DFT results

DFT-LDA predicts that the (001) facet of rock-salt tantalum monocarbide [Fm$\bar{3}$m, #225] (4.4 Å thin film) has a work function of 3.75 eV. Measurements on it find a work function of 4.3 eV ((001) face, experiment quoted from Aizawa). MS1 predicts that a (0001) film of Ir4Co (about 11 Å thick ({111} on the underlying cubic axes), with Rh for the outermost Ir) has a work function of 5.09 eV. r2SCAN+D3(BJ) predicts that a sheet of NbTe3 [Cmcm] (2 layers) has a work function of 4.99 eV. hybrid DFT (HSE06) predicts that the (100) facet of MnFeHfSi$_2$ [I$\bar{4}$m2, #119] (3.7 Å thin film) (remark: doubtful) has a work function of 4.36 eV. DFT (r2SCAN) gives the (010) surface of V5Co [Cmmm] (6.1 Å film) a work function of 4.89 eV. DFT (PBEsol) gives the (10-10) surface of MnCoGe [P63/mmc] (7.0 Å film) a work function of 4.80 eV. DFT (PBEsol) predicts that the (111) surface of Ti6Ga2O [Fm-3m] (4.6 Å film) has a work function of 4.47 eV. HISS gives the (100) facet of Cu$_5$Ge [Cmmm, #65] (5.5 Å thin film) a work function of 4.65 eV. hybrid DFT (HSE06) gives the (0001) surface of Co3Si2 [P-3m1] (9.3 Å film) a work function of 4.57 eV. DFT (r2SCAN) predicts that the (100) facet of NbW$_2$Mo$_8$ [C2/m, #12] (5.6 Å thin film) has a work function of 3.83 eV. HLE17 predicts that the (11-20) surface of SrAuBi [P-6m2] (14.3 Å film) has a work function of 3.98 eV. DFT (PBEsol) predicts that the (10$\bar{1}$0) facet of Sc$_2$Pt$_3$Sn [P$\bar{3}$m1, #164] (11.9 Å thin film) has a work function of 4.08 eV. DFT (PBEsol) predicts that the (010) facet of Cu$_7$Zn$_2$Ga$_2$ [Imm2, #44] (5.4 Å thin film) has a work function of 4.46 eV. DFT (r2SCAN) gives the (100) facet of WCrB [Immm, #71] (7.6 Å thin film) a work function of 4.54 eV. DFT-LDA gives the (001) surface of YAu2 [I4/mmm] (8.9 Å film) a work function of 5.03 eV. DFT (r2SCAN) gives the (001) surface of LaZnAl [C2/m] (10.9 Å film) a work function of 2.65 eV.